DFT results

Compound, Symmetry, Case, lab value, Theory, Volume per atom [Å³ per atom]
aluminium orthophosphate (AlPO4), "P2_1, no. 4", -2.4% biaxial strain in the (001) plane, unstrained AlPO4 (P3121): volume 12.89 Å³/atom (diffraction), hybrid DFT (HSE06), 15.4